Computed values

* post-perovskite F3NaZn [No. 63]: r2SCAN meta-GGA (remark: doubtful: it includes the strain energy of another functional's geometry) energy of formation -2.74 eV/atom; vs lab value: F3NaZn (Pnma): formation enthalpy -1344 kJ/mol (powder, 298 K, solution calorimetry in nitric acid)